{"compound": "Pr₃Ga₃Ge₂O₁₀S₃", "space_group": "P6̄2c", "system": "on the r2SCAN structure", "method": "DD-RSH-CAM", "remark": "4f levels left out", "calculated energy band gap [eV]": 5.64}
{"compound": "Ba₃GeS₅", "space_group": "Pnma", "system": "on the r2SCAN+rVV10 structure", "experimental value": "band gap = 3.0 eV (orthorhombic, single crystal)", "method": "LC-ωPBE", "calculated energy band gap [eV]": 8.21}
{"compound": "rutile CrO₂", "space_group": "P4₂/mnm", "method": "DFT-PBE", "calculated energy band gap [eV]": 0.00}
{"compound": "spinel ZnCr₂O₄", "system": "on the r2SCAN+U structure", "method": "LC-ωPBE", "calculated energy band gap [eV]": 10.23}
{"compound": "Ag₂Nb(S₂)(P₂S₆)", "space_group": "Pnma", "method": "PBE0", "calculated energy band gap [eV]": 3.42}
{"compound": "ruthenium titanium silicide (Ru₂TiSi)", "space_group": "Fm3̄m", "experimental value": "band gap = 0.24 eV (polycrystal)", "method": "optB86b-vdW", "calculated energy band gap [eV]": 0.00}
{"compound": "Pb₂VO₂(SeO₃)₂Cl", "space_group": "P2₁", "experimental value": "Pb2VO2(SeO3)2Cl (monoclinic): band gap = 2.41 eV", "method": "DFT-HSE06", "calculated energy band gap [eV]": 2.71}
{"compound": "1T-TiSe₂", "experimental value": "band gap = 0.08 eV (1T, normal state (1x1x1), 300 K, ARPES)", "method": "BEEF-vdW", "calculated energy band gap [eV]": 0.00}
{"compound": "BaFe12O19", "space_group": "P63/mmc", "system": "on the r2SCAN+U structure", "method": "r2SCAN0", "calculated energy band gap [eV]": 4.05}
{"compound": "foordite SnNb₂O₆", "experimental value": "band gap = 2.4 eV", "method": "PBE0", "calculated energy band gap [eV]": 3.37}
{"compound": "zinc arsenide (Zn₃As₂)", "space_group": "P4₂/nmc", "system": "on the r2SCAN structure", "experimental value": "Zn3As2 (tetragonal): band gap = 0.93 eV (300 K)", "method": "DD-r2SCANH", "remark": "without spin–orbit coupling, which may invert its bands", "calculated energy band gap [eV]": 0.55}
{"compound": "Ba₄B₁₁O₂₀F", "space_group": "Cmc2₁", "system": "on the r2SCAN structure", "method": "LC-ωPBE", "calculated energy band gap [eV]": 12.30}
{"compound": "β-NaFeO2-type LiInS₂", "experimental value": "band gap = 3.54 eV (single crystal)", "method": "RPBE", "calculated energy band gap [eV]": 2.25}
{"compound": "Na₃VB₆O₁₃", "space_group": "P2₁2₁2₁", "system": "on the r2SCAN structure", "method": "LC-ωPBE", "calculated energy band gap [eV]": 10.91}
{"compound": "defect chalcopyrite HgGa2Se4", "space_group": "I-4", "system": "on the r2SCAN+rVV10 structure", "experimental value": "band gap = 1.95 eV (300 K, unpolarized, optical absorption)", "method": "G₀W₀@r2SCAN, plus r2SCAN's shift by spin-orbit coupling", "calculated energy band gap [eV]": 2.00}
{"compound": "rock-salt AgCl", "space_group": "Fm-3m", "system": "on the r2SCAN structure", "experimental value": "band gap = 3.25 eV (indirect)", "method": "r2SCAN0", "calculated energy band gap [eV]": 3.49}